Computed values

- RhNiAl₂ in P4/mmm: MACE-MPA-0 (machine-learned potential) elastic constant C44 107.9 GPa, Poisson's ratio (Hill average) 0.295, longitudinal speed of sound in a polycrystal 6.525 km/s, transverse speed of sound in a polycrystal 3.521 km/s, elastic Debye temperature 500.2 K
- WSi₃C₄ in P3m1: rSCAN volume 10.9 Å³ per atom
- Al₂AsSb in P4̄m2, -1% biaxial strain in the (001) plane: PBE energy relative to the unstrained cell 1.601 meV/atom, mean in-plane stress, positive in tension -0.943 GPa
- rock-salt LuS in Fm-3m, +0.75% biaxial strain in the (001) plane: PBEsol resistivity from phonons at 300 K (in the basal plane) 22.66 μΩ cm, resistivity from phonons at 300 K (along c) 20.47 μΩ cm, electron-phonon coupling constant λ 0.746, electrons' mean free path at 300 K 4.325 nm
- NbWC in Pmn21: PET-OMAD-S (machine-learned potential) shear modulus (Hill average) 128.4 GPa, Young's modulus (Hill average) 331.2 GPa, Poisson's ratio (Hill average) 0.290, longitudinal speed of sound in a polycrystal 5.929 km/s, transverse speed of sound in a polycrystal 3.224 km/s, elastic Debye temperature 456.1 K
- hexagonal MoP, -0.75% uniaxial strain along [1-100]: PBEsol mean transverse strain 0.187 %
- NaNCO in R3m: RPBE calculated smallest direct gap 4.774 eV
- NaCl-type BaTe, +2% biaxial strain in the (110) plane, other dimensions held: PBEsol calculated smallest direct gap 1.815 eV
- ZrSiC₂ in P3m1: PBEsol (remark: doubtful) hole mass (harmonic mean over directions) 0.357 m_e
- HfZr₃Al₂C₂ in P3m1: PBEsol density of states within about 0.2 eV of the Fermi level 0.327 states/eV per atom, shear modulus (Hill average) 100.2 GPa, Young's modulus (Hill average) 240.9 GPa, elastic constant C11 281.2 GPa, elastic constant C12 67.74 GPa, elastic constant C13 68.26 GPa
- Ir₂RhPt in P4mm: r2SCAN bulk modulus 321 GPa
- diamond (C), -0.8% uniaxial strain along [001]: GW (G₀W₀@PBE) calculated band gap 5.27 eV; vs measured: unstrained C (diamond, Fd-3m): band gap = 5.6 eV (300 K)
- TaP₂ in P6/mmm: revPBE calculated band gap 0.00 eV
- Be2C in Fm-3m, +1.6% biaxial strain in the (001) plane, other dimensions held: GW (G₀W₀@PBE) calculated band gap 1.72 eV
- Y₂C in R3̄m, -2% biaxial strain in the (0001) plane: PBE density of states within about 0.2 eV of the Fermi level 0.859 states/eV per atom, mean Fermi velocity 2.349 10⁵ m/s, energy relative to the unstrained cell 11.33 meV/atom, mean in-plane stress, positive in tension -3.920 GPa
- Mg₄Ag₃Au in Im3̄m: PBE volume 18.3 Å³ per atom
- D022 TaAl3 in I4/mmm: PBEsol density of states within about 0.2 eV of the Fermi level 0.149 states/eV per atom, Drude plasma energy (mean over directions) 1.972 eV, Drude plasma energy (in the basal plane) 1.929 eV, resistivity times mean free path, ρλ (mean over directions) 49.87 10⁻¹⁶ Ω m², resistivity times mean free path, ρλ (in the basal plane) 55.87 10⁻¹⁶ Ω m², resistivity times mean free path, ρλ (along c) 41.05 10⁻¹⁶ Ω m²
- rhombohedral GeTe, +1% biaxial strain in the (0001) plane: rSCAN volume 28.4 Å³ per atom; vs measured: unstrained GeTe (Fm-3m): volume = 27.16 Å³/atom (diffraction)
- YAuO₂ in P6₃/mmc, on the lattice of YAgO2: PBEsol bulk modulus 124 GPa
- RbYS₂ in R3̄m: LDA volume 25.4 Å³ per atom; vs measured: volume = 26.95 Å³/atom (302 K, diffraction)
- HfSiC₂ in P3m1, -2.4% uniaxial strain along [1-100]: PBEsol volume 12.9 Å³ per atom
- Si₂GeSn in Pmm2, +1.5% biaxial strain in the (001) plane: PBE0 (remark: doubtful: the step to a band edge, which was taken from another method's bands, may not hold here) calculated smallest direct gap 1.535 eV
- rock-salt CaTe, -1% biaxial strain in the (111) plane: PET-OMAD-S (machine-learned potential) energy relative to the unstrained cell 1.435 meV/atom, mean in-plane stress, positive in tension -0.725 GPa
- NaTl-type LiZn: optB86b-vdW density of states within about 0.2 eV of the Fermi level 0.312 states/eV per atom, mean Fermi velocity 9.967 10⁵ m/s, shear modulus (Hill average) 26.95 GPa, Young's modulus (Hill average) 67.18 GPa, elastic constant C11 59.19 GPa, elastic constant C12 36.60 GPa